crystal & symmetry & system & theory & remark & result & experimental value \\
\hline
orthorhombic dicobalt nitride & Pnnm & - & LDA & - & density of states within about 0.2 eV of the Fermi level 0.875 states/eV per atom & - \\
cubic magnesium silicide & Fm-3m & +1% (111) biaxial strain & N12 & - & lowest optical phonon at the zone centre (negative if imaginary) 262.2 cm⁻¹ & - \\
zircon-type yttrium orthovanadate & - & ε_[001] = +1%, uniaxial & HSE06 & - & calculated smallest direct gap 4.406 eV & unstrained YVO4 (zircon, I41/amd): band gap = 3.8 eV (single crystal, optical absorption and reflectance) \\
triclinic Sn2BeMgP2As2 & P1 & - & revTPSS & - & calculated band gap 1.0 eV & - \\
tetragonal Cu2Ti3 & I4/mmm & - & HSE06 & doubtful: it includes the strain energy of another functional's geometry & formation energy 0.0 eV per atom & - \\
trigonal RbCsTeF6 & P3 & -1% (0001) biaxial strain & HSE06 & - & calculated smallest direct gap 6.173 eV & - \\
orthorhombic CuLi3 & Pmm2 & - & HSE06 & - & lowest optical phonon at the zone centre (negative if imaginary) 71.68 cm⁻¹ & - \\
NaCl-type aluminum phosphide & - & - & HSE06 & - & volume 16 Å³ per atom & - \\